DFT-PBE predicts that AgCl3 (P-421m) has an average volume per atom of 33.5 Å3/atom.

DFT-PBEsol gives Rb<sub>2</sub>SmScTe<sub>4</sub> (R-3m) a crystal density of 5.18 g/cm3.

DFT-r2SCAN gives Be<sub>2</sub>B<sub>2</sub>O<sub>5</sub> (I-42m) an E<sub>f</sub> of -2.65 eV per atom.

r2SCAN+U predicts that NaW<sub>2</sub>O<sub>6</sub> (P4/m) has an average volume per atom of 12.8 Å3/atom.

the RPA on formation and cohesion (on PBEsol's orbitals) predicts that NbGaAl<sub>2</sub> (I4/mmm) has a formation energy E<sub>f</sub> at the RPA level of -0.45 eV per atom.

DFT-PBE predicts that ThCr2Si2-type SrCo<sub>2</sub>P<sub>2</sub> has a maximum local magnetic moment of 0.40 μB, a saturation magnetic polarisation J<sub>s</sub> of 0.11 T, an abs(P(E<sub>F</sub>)) of 30 % and an energetic preference for ferromagnetism over the lowest-lying alternative ordering of 1 meV per magnetic atom.

DFT-r2SCAN gives LiMg2B (P-3m1) a magnetic moment per atom of 0.00 μ_B/atom.

PBEsol, Reuss's bound at 300 K gives cobalt phosphosulphide (CoPS) (Pca2<sub>1</sub>) a Reuss lower bound on the bulk modulus at T = 300 K from GGA-PBEsol of 172.1 GPa.

r2SCAN+rVV10 predicts that V5F12 (P-1) has a magnetic moment per atom of 0.76 μ_B/atom.

mBJ gives PdPtS<sub>2</sub> (Pmmm) a calculated TB-mBJ direct–fundamental bandgap difference ΔE<sub>g</sub> of 0.00 eV.

DFT-r2SCAN gives ScRh<sub>6</sub>P<sub>4</sub> (P-6) an E<sub>f</sub> of -0.95 eV per atom.

DFT-HSE06 gives AlHTe (Pnnm) a calculated E<sub>g</sub>^dir of 3.76 eV, a crystal density of 3.51 g/cm3 and a decomposition energy ΔE<sub>d</sub> (compound minus competing phases) of 23 meV/atom.

Experimentally, BP (cubic, F-43m) has a formation enthalpy of -27.6 kcal/mol (298 K). DFT-r2SCAN predicts that boron monophosphide (BP) (P-3m1) has an E<sub>f</sub> of -0.39 eV per atom.

DFT-PBE gives AgCu3TiS4 (P-43m) a crystal density of 4.58 g/cm3, a decomposition energy ΔE<sub>d</sub> (compound minus competing phases) of -22 meV/atom and a crystal binding energy relative to isolated atoms of 4.01 eV per atom.

r2SCAN+rVV10 predicts that Rb<sub>2</sub>BeP<sub>2</sub> (Cmc2<sub>1</sub>) has a magnetic moment per atom of 0.00 μ_B/atom.

r2SCAN+rVV10 predicts that Tl2PbCdSe4 (P3m1) has an average volume per atom of 30.3 Å3/atom.

DFT-r2SCAN gives Pd<sub>5</sub>Tl<sub>2</sub>Bi (P4/mmm) a calculated band gap E<sub>g</sub> of 0.00 eV.

r2SCAN+rVV10 predicts that Na<sub>2</sub>BeGe<sub>3</sub> (Pmm2) has a crystal density of 3.58 g/cm3, a decomposition energy ΔE<sub>d</sub> (compound minus competing phases) of 57 meV/atom, a crystal binding energy relative to isolated atoms of 3.13 eV per atom and a density of states at the Fermi level of 0.22 per eV per atom.

DFT-PBEsol predicts that CmPt (Pnma) has a f → unoccupied band transition energy within Hubbard-I of 3.2 eV.

DFT-r2SCAN gives Cu<sub>4</sub>ScO<sub>8</sub> (I-4) an average volume per atom of 10.9 Å3/atom.

Experimentally, MnNiSi (Pnma) has a saturation moment per atom of 0.773 μB (300 K, at 20 kOe). DFT-r2SCAN predicts that orthorhombic MnNiSi has a magnetic moment per atom of 1.02 μ_B/atom.

DFT-HSE06 predicts that NaTl<sub>2</sub>AlF<sub>6</sub> (Fm-3m) has a calculated E<sub>g</sub>^dir of 5.68 eV, a crystal density of 6.38 g/cm3 and a decomposition energy ΔE<sub>d</sub> (compound minus competing phases) of -15 meV/atom.

vdW-DF3-opt2 gives KAgO (Cmme) a magnetic moment per atom of 0.00 μ_B/atom.

DFT-r2SCAN gives AlPaMoO7 (R3m) a magnetic moment per atom of 0.00 μ_B/atom.

DFT-HSE06 gives RbPbCl3 (Pnma) a calculated E<sub>g</sub>^dir of 3.41 eV.

DFT-r2SCAN gives ThPtGe (P6<sub>3</sub>mc) a decomposition energy ΔE<sub>d</sub> (compound minus competing phases) of -86 meV/atom and a density of states at the Fermi level of 0.22 per eV per atom.

DFT-r2SCAN gives TlLuMo<sub>2</sub>O<sub>8</sub> (P-3m1) a crystal density of 5.09 g/cm3, a decomposition energy ΔE<sub>d</sub> (compound minus competing phases) of 8 meV/atom and a crystal binding energy relative to isolated atoms of 5.78 eV per atom.

DFT-r2SCAN predicts that Tm<sub>2</sub>In (I4/mcm) has a crystal density of 8.77 g/cm3, a decomposition energy ΔE<sub>d</sub> (compound minus competing phases) of 110 meV/atom and a density of states at the Fermi level of 0.89 per eV per atom.

DFT-r2SCAN predicts that BaNb<sub>5</sub>O<sub>8</sub> (P4/m) has a magnetic moment per atom of 0.00 μ_B/atom.

PBEsol+DMFT at 600 K with no U on the anions, paramagnetic predicts that NiF3 (R-3) (double counting: following, kelvin: 600) has a DMFT-calculated electronic gap of the paramagnet of 1.3 eV, a max. long-lived local moment m<sub>z</sub> (DMFT, PM phase) of 1.8 μB and a largest equal-time local moment along one axis in DMFT of 1.85 μB.

DFT-r2SCAN predicts that VOsSi (Pnma) (without spin polarization) has an E<sub>f</sub> of -0.41 eV per atom.

As measured, LiZnN (F-43m) has a formation enthalpy of -137 kJ/mol (powder, high-temperature oxide melt drop solution calorimetry). DFT-HSE06 gives lithium zinc nitride (LiZnN) (Pnma) an E<sub>f</sub> of -0.26 eV per atom.